Calculated properties

compound, symmetry, theory, calculated minimum direct band gap [eV], experiment
α-Na₃SbS₄, -, HSE, 3.12, -
AgSbO₃, C2/m, HSE, 1.71, "AgSbO3 (Fd-3m): band gap = 2.3 eV (powder, spectroscopic ellipsometry)"